First-principles data

W2B in I4/mcm (+3% uniaxial strain along [100]) was studied in r2SCAN+SOC, where its calculated band gap equals 0.00 eV. In the lab, unstrained W2B (I4/mcm) shows a band gap of 0 eV (a metal, no gap).
LiYC in F-43m, No. 216 was studied in TASK, where its calculated band gap equals 1.33 eV.
Y3Zn2CdIn6 in C2/m, No. 12 (-1% uniaxial strain along [010]) was studied in r2SCAN meta-GGA, where its calculated band gap equals 0.00 eV.
LuCu2 in Fd-3m, No. 227 was studied in r2SCAN meta-GGA, where its calculated band gap equals 0.00 eV. In the lab, LuCu2 (Imma) shows a band gap of 0 eV (a metal, no gap).